Simulation summary

Compound & Space group & Case & Method & Average volume per atom [Å3/atom] & experiment \\
\hline
ZrGeO₄ & Cmmm & at 4 GPa & MACE-MPA-0 (machine-learned potential) & 11.3 & ZrGeO4 (I41/a) at ambient pressure: volume = 10.41 Å³/atom (diffraction) \\